Formula; Symmetry; System; Method; Remark; Result; experiment
cubic Ni7Ag; Fm-3m, no. 225; -; PET-OMat-S (machine-learned potential); -; lowest optical phonon at the zone centre (negative if imaginary) 107.8 cm⁻¹; -
tetragonal Zr2VNiGe2; P-4m2, no. 115; -; DFT (LDA); -; formation energy -0.7 eV/atom; -
Mg2Pt9Ru; P4/mmm; -; PBEsol+SOC; -; calculated band gap 0.0 eV; -
orthorhombic vanadium(II) sulfide (VS); Pnma, no. 62; uniaxial strain ε = -1.6% along [100]; DFT-r2SCAN; -; volume 13 Å³/atom; unstrained VS (Pnma): volume = 14.11 Å³/atom (diffraction)
NaAuCl4; C2/c; -; DFT (LDA); doubtful: it includes the strain energy of another functional's geometry; formation energy -1.0 eV/atom; -
orthorhombic ScAl2N3; Amm2, no. 38; -; MACE-MPA-0 (machine-learned potential); -; formation energy -1.4 eV/atom; -
tetragonal Zr2CoPtCu2In2; P-4m2, no. 115; -; DFT-PBEsol; -; formation energy -0.4 eV/atom; -
cubic V3GaC; Pm-3m, no. 221; -; DFT-HSE06; -; magnetic moment 1.0 μB/atom; -
Nb3V; Cmcm; -; PET-OMat-S (machine-learned potential); -; volume 17 Å³/atom; -
orthorhombic Hf2ZrN; Cmmm, no. 65; -; DFT-HSE06; -; bulk modulus 146 GPa; -
MgFe2TaO6; R3; -; DFT-PBEsol; not the ground state; "density of states within about 0.2 eV of the Fermi level 0.484 states/eV per atom; spin polarisation near the Fermi level -99.97 %; largest spin moment on one atom 3.755 μB"; -
hexagonal Ti2SnN; P63/mmc, no. 194; ε_biax = +2% in the (0001) plane; DFT-r2SCAN; -; "density of states within about 0.2 eV of the Fermi level 0.693 states/eV per atom; energy relative to the unstrained cell 8.174 meV/atom; mean in-plane stress, positive in tension 5.007 GPa"; -
cubic CaCe2O4; Fd-3m, no. 227; -; BEEF-vdW; -; formation energy -3.3 eV/atom; -
tetragonal Fe7Pb; I4/mmm, no. 139; -; PBEsol+DMFT; -; "largest lasting moment of a d shell in the paramagnet 2.388 μB; largest instantaneous moment of a d shell 2.629 μB"; -
Co2FeNi6; C2/m; -; BLYP; -; magnetic moment 1.1 μB/atom; -
CoPtNi2Ag4; I4mm; -; MS-B86bl; -; "density of states within about 0.2 eV of the Fermi level 0.645 states/eV per atom; spin polarisation near the Fermi level -37.86 %; largest spin moment on one atom 2.161 μB"; -
orthorhombic Nb3Ru4Ge4; Immm, no. 71; -; DFT-r2SCAN; -; density of states within about 0.4 eV of the Fermi level 0.645 states/eV per atom; -
orthorhombic RhNi3; Pmmn, no. 59; -; DFT-PBEsol; -; magnetic moment 0.7 μB/atom; -
hexagonal Ni3AgInBi; P-6m2, no. 187; -; DFT (LDA); -; volume 15 Å³/atom; -
Hf3Br2Cl4; P3m1; -2.25% biaxial strain in the (0001) plane; r²SCAN+D3(BJ); -; volume 21 Å³/atom; -
monoclinic In3Ga5P7Sb; Pm, no. 6; -; HSEsol; -; calculated band gap 0.2 eV; -
tetragonal GdAgOSe; P4/nmm, no. 129; -; PBEsol+U+SOC; -; "hole mass (harmonic mean over directions) 0.354 m_e; largest spin moment on one atom 6.812 μB; largest orbital moment on one atom, in size 0.009 μB"; -
Ti2CrN3; I4/mmm; -2.25% biaxial strain in the (001) plane, other dimensions held; LAK; -; magnetic moment 0.3 μB/atom; -
rhombohedral PbZrN2; R-3m, no. 166; -; DFT (LDA); -; lowest optical phonon at the zone centre (negative if imaginary) 45.64 cm⁻¹; -